| Crystal | Symmetry | System | Theory | Volume [Å³/atom] | measured |
|---|---|---|---|---|---|
| YCuP2 | I-4m2 | - | r2SCAN-L | 17.7 | YCuP2 (Cmme): volume = 17.13 Å³/atom (diffraction) |
| HfTi2FeOs2Al6 | Imm2 | - | MACE-MPA-0 (machine-learned potential) | 14.9 | - |
| Pb2ZnSnTe4 | R-3m | - | PBEsol | 29.9 | - |
| TiNiCu2 | P4/nmm | - | MACE-MPA-0 (machine-learned potential) | 12.9 | - |
| La2AgAu | R-3m | - | WC | 29.4 | - |
| Ba2YO3F | P4/nmm | - | SevenNet-l3i5+D3(BJ) (machine-learned potential) | 19.0 | - |
| Al4NP3 | Amm2 | - | PET-OMAD-S (machine-learned potential) | 17.5 | - |
| Au2InBS4 | I-4 | - | PBEsol | 19.3 | - |
| SrCuAg | P-6m2 | - | r²SCAN | 24.4 | - |
| CuCrO2 | Cmcm | - | r²SCAN | 10.8 | CuCrO2 (R-3m): volume = 10.91 Å³/atom (diffraction) |
| Ga4NAs2Sb | I-42m | - | LDA | 20.0 | - |
| BaAuZn2Si | I4mm | - | HSE06 | 21.8 | - |
| HgAl2SeTe3 | P1 | - | r²SCAN | 31.3 | - |
| Ca2Zn3Se3TeS | Cm | - | HSE06 | 26.0 | - |
| Ta3MoSiP3 | Amm2 | - | r²SCAN | 15.6 | - |
| MgZnI3Br | P1 | - | rVV10 | 37.4 | - |
| Mg2HgZnS4 | P3m1 | at 1 GPa | HSE06 | 22.4 | - |
| ordered Hf0.5Zr0.5Cu2 | F-43m | - | MACE-MPA-0 (machine-learned potential) | 15.1 | - |
| CSi4 | I-4m2 | - | HISS | 15.5 | - |
| K2NiF4-type Ba2SnO4 | - | uniaxial [001] strain of -1% | PBEsol | 16.3 | unstrained Ba2SnO4 (I4/mmm): volume = 16.17 Å³/atom (diffraction) |
| CuS2 | Pnnm | - | PET-MAD-S 1.6 (machine-learned potential) | 16.3 | CuS2 (P21): volume = 15.46 Å³/atom (293 K, diffraction) |
| YAgOSe | R-3m | - | LDA | 17.6 | - |
| Nb3Mo3AlSn | R3 | - | r²SCAN | 16.9 | - |
| Ru2SiP | P4/mmm | - | vdW-DF2 | 13.8 | - |